{"formula": "trigonal BaYP2O8", "sg": "P-3m1", "case": "Cl substituting for O (Cl_O) (1-fold site), site fraction 1/24", "xc": "r²SCAN", "unit-cell parameter a [Å]": 5.435, "c-axis lattice parameter [Å]": 7.642, "mean separation between the doped site and its nearest neighbour (NN) [Å]": 2.096, "change in average atomic volume [%]": 1.565}
{"formula": "α-B2O3", "xc": "r²SCAN", "unit-cell parameter a [Å]": 4.346, "c-axis lattice parameter [Å]": 8.356, "experiment": "a = 4.336, c = 8.34 Å (diffraction)"}